DFT results

Task: estimate the r2SCAN+rVV10 result for ordered GeSe0.75S0.25 (#6).
Answer: calculated electronic band gap 1.14 eV
When GeSe0.75S0.25 (alloy, Pnma) is measured, the band gap is 1.27 eV (nanostructure, diffuse reflectance).